rSCAN predicts that LaCrC2 [Amm2, no. 38] (at 4 gigapascals) has a net magnetization of 0.42 μ_B/atom. MACE-MPA-0 (machine-learned potential) predicts that Tl5AuO2Se [P4/mmm, no. 123] (remark: without LO-TO splitting) has a highest optical phonon frequency at Γ of 504 cm⁻¹. MVS gives CrIr3 [P63/mmc, no. 194] (uniaxial strain ∥ [0001]: +2.25%) a net magnetization of 0.31 μ_B/atom. LDA predicts that ZrPtSe3Te [Cm] (remark: doubtful: it includes the strain energy of another functional's geometry) has an E_f of -0.72 eV atom⁻¹. r²SCAN predicts that delafossite LaCuO2 [R-3m, no. 166] (biaxially strained by -0.8% in the (10-10) plane) has an average volume per atom of 17.9 Å³ per atom. As measured, unstrained LaCuO2 (R-3m) has a volume of 18.10 Å³/atom (diffraction). GGA-PBEsol gives NiAgB2F8 [P-3m1, no. 164] a net magnetization of 0.10 μ_B/atom. optB88-vdW predicts that Ti4Si2CN [P-3m1, no. 164] has an average volume per atom of 12.7 Å³ per atom. GGA-PBEsol gives ordered GeS0.5Se0.25Te0.25 [R3m, no. 160] (ordered, space group R3m, 10% unlike pairs) (remark: doubtful: it relaxed to a cell whose proportions differ from the given one's by over 8%) an average volume per atom of 21.5 Å³ per atom. HSE predicts that ScKS2O8 [C2/m, no. 12] has a photon energy at which the absorption coefficient reaches 10 μm⁻¹ of 6.768 eV, a reflectivity at 589 nm of 4.972 %, a n at 589 nm of 1.574, an extinction coefficient k at 589 nm of 0.000, a n at 193 nm of 1.873 and an extinction coefficient k at 193 nm of 0.003. Measurements on ScKS2O8 (phase not stated) find a refractive index of 1.528 (single crystal, at 589 nm, in the basal plane, crystals regarded as uniaxial positive). GGA-PBEsol gives FeRuPt4Ni4 [P4mm] (-0.75% biaxial strain in the (110) plane) a lattice strain Δd/d0 of the (110) planes of 0.790 %. SevenNet-0 (machine-learned potential) gives PbSnZnSe3 [P21/m] an average volume per atom of 29.6 Å³ per atom. r²SCAN gives Zr3Si5C8 [P3m1, no. 156] an E_f of -0.14 eV atom⁻¹.